PbSnSi2CGe3 [Cm, No. 8] was studied in PBEsol, where its volume equals 21.9 Å³ per atom.
GaYTe3 [Cmc2_1, No. 36] was studied in r²SCAN+D3(BJ)-ATM, where its volume equals 34.2 Å³ per atom.
Within PBEsol, RbCaH3 (rubidium calcium hydride) [Pm-3m, No. 221] is found to have a volume of 17.9 Å³ per atom. Experiment gives it a volume of 18.80 Å³/atom (diffraction).
Within HSE06, InAl2BNP3 [Cm, No. 8] is found to have a volume of 16.6 Å³ per atom.
AgSrO2 [C2/m, No. 12] was studied in LDA, where its volume equals 14.6 Å³ per atom.
Within HSE06, TaScSr2O6 [R-3, No. 148] is found to have a volume of 13.1 Å³ per atom.
InSc3Hf5 [Fmm2, No. 42] was studied in MACE-MPA-0 (machine-learned potential), where its volume equals 22.5 Å³ per atom.
Ga5AgTa2 [P4/mmm, No. 123] was studied in HSE06, where its volume equals 16.3 Å³ per atom.